First-principles data

| Formula | Space group | Case | experiment | Method | Remark | Theoretical band gap [eV] |
|---|---|---|---|---|---|---|
| AlN | - | r2SCAN-optimized structure | band gap = 6.2 eV (2H, 300 K) | an optimally tuned hybrid | - | 6.48 |
| CsNbB2O6 | Pmn21, no. 31 | r2SCAN-optimized structure | - | B3LYP | - | 5.15 |
| tetragonal FeTe | - | - | - | DFT (PBE) | - | 0.00 |
| Ba2YGaTe5 | Cmc21, no. 36 | at the r2SCAN+rVV10 geometry | band gap = 1.08 eV (powder, diffuse reflectance) | DD-RSH-CAM | without spin–orbit coupling, which may invert its bands | 1.35 |
| KB6 | Pm-3m, no. 221 | r2SCAN-optimized structure | - | HSE06 hybrid DFT | - | 0.00 |
| andradite (Ca3Fe2Si3O12) | - | - | - | PBE0 | - | 4.77 |
| chalcopyrite AgGaS2 | I-42d, no. 122 | - | band gap = 2.62 eV (298 K) | BEEF-vdW | - | 1.04 |
| La2ZrS5 | Pnma | on the r2SCAN structure | - | HSE06 hybrid DFT | - | 1.88 |
| Na2MnGe2Se6 | I4/mcm, no. 140 | - | optical gap = 1.93 eV (an indirect gap, at an unstated temperature, by UV-vis-NIR spectroscopy) | B3LYP | - | 2.82 |
| cubic Sc2O3 | Ia-3, no. 206 | r2SCAN-optimized structure | band gap = 5.7 eV | LC-ωPBE | - | 11.25 |
| K2FeGe3Se8 | P21 | - | band gap = 1.95 eV (monoclinic) | r2SCAN+rVV10 | - | 0.75 |
| LiMgVO4 | Cmcm | - | band gap = 3.43 eV (powder, UV-Vis diffuse reflectance) | HSEsol | - | 5.22 |
| K2NiF4-type Sr2TiO4 | - | - | band gap = 3.33 eV (Ruddlesden-Popper n=1 layered perovskite, tetragonal, powder, UV-Vis diffuse reflectance) | PBE0 | - | 4.31 |
| FeSi-type OsSi | P213 | on the r2SCAN structure | band gap = 0.34 eV (cubic) | HSE06 hybrid DFT | - | 1.13 |
| alpha-quartz-type GaAsO4 | P3121, no. 152 | - | - | HSEsol | - | 5.51 |
| ferberite (FeWO4) | - | geometry optimized at the r²SCAN+U level | - | HLE17 | - | 0.82 |
| spinel ZnGa2O4 | Fd-3m | - | - | HSE06 hybrid DFT | - | 4.39 |
| α-CoI2 | - | - | - | r2SCAN+U+rVV10 | - | 2.00 |
| A15 Cr3Si | - | - | band gap = 0 eV (A15, metallic, no gap) | HSEsol | - | 0.00 |
| 2H-WSe2 | - | - | band gap = 1.2 eV (2H) | B3LYP | it relaxed far from the starting structure | 2.19 |
| Ba(IO3)2·H2O | C2/c, no. 15 | - | - | r2SCAN, corrected for spin-orbit coupling | - | 4.20 |
| Mn3Ta2O8 | I41/a, no. 88 | - | - | HSE06+D3 | D3 may have made this false | 3.83 |
| Pb2NbO2(SeO3)2Cl | P21, no. 4 | r2SCAN-optimized structure | Pb2NbO2(SeO3)2Cl (monoclinic): band gap = 3.67 eV | an optimally tuned hybrid with spin-orbit coupling | - | 4.13 |
| K2CuIn3Se6 | C2/c, no. 15 | at the r2SCAN+rVV10 geometry | - | an optimally tuned hybrid with spin-orbit coupling | - | 2.47 |
| orthorhombic perovskite ScAlO3 | - | - | - | B3LYP | - | 6.80 |
| TbN | Fm-3m | - | - | HSEsol | 4f levels left out | 0.66 |
| Fe2B2O5 | P-1, no. 2 | geometry optimized at the r²SCAN+U level | band gap = 3.6 eV (absorption edge from diffuse reflectance) | HISS | - | 4.92 |
| Cs2TeI6 | Fm-3m, no. 225 | at the r2SCAN+rVV10 geometry | optical gap = 1.52 eV (optical) | PBEsol with ACBN0's U's | - | 1.74 |
| SrMg3SiN4 | I41/a, no. 88 | r2SCAN-optimized structure | optical gap = 3.9 eV (tetragonal, UCr4C4-type) | DD-r2SCANH with spin-orbit coupling | - | 4.60 |
| Ga4SnS7 | Pc | on the r2SCAN structure | band gap = 3.1 eV | G0W0 from r2SCAN, plus r2SCAN's shift by spin-orbit coupling | - | 3.74 |
| CuSCN | Pbca, no. 61 | r2SCAN-optimized structure | CuSCN (phase not stated): band gap = 3.4 eV (p-type) | CAM-B3LYP | - | 6.60 |
| rock-salt CsF | Fm-3m | on the r2SCAN structure | band gap = 9.9 eV | HSE06 hybrid DFT | - | 7.26 |